A (111)-oriented surface of calcium chloride in Fm-3m (d_slab = 7.6 Å) was studied in HSE06@PBE, where its calculated lowest direct band-gap energy E_dir equals 6.820 eV. In the lab, bulk CaCl2 (Pnnm) shows a band gap of 10.5 eV (single crystal, XPS and quantum yield).
Ni2SiGe in Pmc21 was studied in DFT (PBE), where its atomic volume equals 13.0 Å³/atom.
A (001)-oriented surface of C3Nb2Ta in Immm (d_slab = 19.0 Å) was studied in vdW-DF-cx, where its calculated bandgap equals 0.00 eV.
PbSe2Ta in P-6m2 was studied in DFT (PBEsol) (remark: doubtful), where its mean density of states in a window of roughly ±0.4 eV centred on EF equals 0.379 states/eV per atom.
Within DFT (PBEsol), a neutral F interstitial in cotunnite-type CaH2 in Pnma (24-atom cell) is found to have a M_tot per cell of 0.994 μ_B and a highest spin magnetic moment among all atomic sites of 0.050 μ_B.
FePtNi2 in Imma was studied in EAM (force field), where its lowest optical-branch frequency at the BZ center (negative for an imaginary mode) equals 72.91 cm-1.
Within DFT (PBEsol), Si_Ni⁰ in CoNiSi4 in Pmmn (calculated in a cell of 24 atoms) is found to have a mean outward displacement of first-shell atoms from the defect site of 0.092 Å and a largest atomic shift in the host crystal of 0.097 Å.
Within r2SCAN meta-GGA, Mn_Co in CoFeTi2 in P4/mmm (dopant: Mn, 25%) is found to have a mean density of states in a window of roughly ±0.4 eV centred on EF of 0.471 states/eV per atom, an electron spin polarization in an energy window around EF of 35.50 %, a M_tot per cell of 2.262 μ_B and a highest spin magnetic moment among all atomic sites of 1.258 μ_B.
Within DFT (PBE), the (11-20) surface of Y2ScInN4 in R-3m (8.5 Å film) is found to have a mean NN distance of 2.233 Å, a film thickness measured between the outermost atomic centers of 6.755 Å and a minimum nearest-neighbour distance of 2.144 Å.
Cu2TlSe2 in I4/mmm was studied in r2SCAN meta-GGA, where its heat of formation equals -0.32 eV per atom. As measured, it has a formation enthalpy of -118.6 kJ/mol (298 K, EMF of cells with a Cu+ solid electrolyte).
A (001)-oriented surface of rock-salt scandium monosulfide (d_slab = 7.7 Å) was studied in DFT (PBE), where its E_vac − EF equals 2.84 eV.
Within PET-OMat-S (machine-learned potential), a (11-20)-oriented surface of FeMnSe2 in P-3m1 (d_slab = 3.8 Å) is found to have a γ_surf of 0.11 J/m².
Within HSE06 hybrid DFT, a (010)-oriented surface of CdMgS4Zn2 in Cm (d_slab = 7.8 Å) is found to have a calculated bandgap of 3.64 eV.
BiSSbTe2 in R3m was studied in optB86b-vdW (remark: doubtful: it includes the strain energy of another functional's geometry), where its heat of formation equals -0.22 eV per atom.
A (001)-oriented surface of As2CoLi2Mn in P-4m2 (d_slab = 6.2 Å) was studied in DFT-LDA (remark: doubtful), where its E_vac − EF equals 3.18 eV.
Within PBE+D3(BJ), Bi_Sn in tin monoxide in Pmn2_1 (dopant: Bi, 25%) is found to have a cell length a of 3.592 Å, a unit-cell parameter b of 5.754 Å, a c of 3.446 Å, a mean dopant-site bond length (CN = 3) of 2.284 Å and an atomic volume change ΔΩ/Ω0 of -4.976 %.
Within r2SCAN meta-GGA, GeLaO8SiTa in I-4m2 (remark: doubtful) is found to have a hole effective mass (harmonic mean over directions) of 0.997 m_e.
Within DFT (PBEsol), cadmium germanium nitride in P3m1 is found to have a cell length a of 3.275 Å and a c of 5.775 Å.
Within MACE-MPA-0+D3(BJ) (machine-learned potential), O_N (site 1 of 2) in beta-silicon nitride (on 1 of 16 sublattice sites) is found to have a ΔE_sub of -1.86 eV.
Within r2SCAN meta-GGA, AsGa3In2Sb4 in Cm (remark: doubtful: the gap is so narrow that the bands may be crossed or inverted) is found to have a calculated bandgap of 0.14 eV.
Al substituting for In in PtIn2 in Fm-3m (1 in 16) was studied in r2SCAN meta-GGA, where its ΔE_sub equals -0.25 eV.
A (110)-oriented surface of Nb3Ta in Fm-3m (d_slab = 6.9 Å) was studied in WC, where its mean density of states in a window of roughly ±0.2 eV centred on EF equals 1.331 states/eV per atom.
PdSSe in Pca2_1 was studied in rev-vdW-DF2 (remark: doubtful), where its cell length a equals 7.392 Å.
A (100)-oriented surface of Au3CuSn4 in C2/m (d_slab = 16.5 Å) was studied in DFT (PBE), where its mean NN distance equals 2.720 Å, its film thickness measured between the outermost atomic centers equals 15.94 Å and its minimum nearest-neighbour distance equals 2.578 Å.